{"formula": "AgInI4", "sg": "I-4", "xc": "DD-RSH-CAM with spin-orbit coupling", "calculated energy gap [eV]": 3.46}
{"formula": "hexavanadium tridecaoxide", "sg": "C2/m", "xc": "r²SCAN+U", "modulus of rigidity [GPa]": 73.7, "Young's modulus [GPa]": 194}
{"formula": "Fe3Ga3Ge2", "sg": "P-1", "xc": "DFT-r2SCAN", "magnetization M [μB/atom]": 0.00}
{"formula": "La2ZnNiO6", "sg": "R-3", "xc": "r²SCAN+U", "calculated minimum vertical gap between the valence and conduction bands [eV]": 1.64}
{"formula": "pentafluorophosphorane (10-12)", "sg": "P6_3/mmc", "xc": "r²SCAN+rVV10", "surface energy per unit area [J m⁻²]": 0.14}
{"formula": "YNiP2", "sg": "Pnma", "case": "spin-restricted", "xc": "DFT-r2SCAN", "mass density [g/cm^3]": 5.26, "cohesive energy [eV per atom]": 4.97, "DOS(EF) [per eV per atom]": 0.738}
{"formula": "KSrCl3", "sg": "R-3", "xc": "r²SCAN+rVV10", "magnetization M [μB/atom]": 0.00}
{"formula": "RbLiBr2", "sg": "Cmcm", "xc": "r²SCAN+rVV10", "V/N [Å³ per atom]": 30.6, "expt.": "volume = 31.56 Å³/atom (diffraction)"}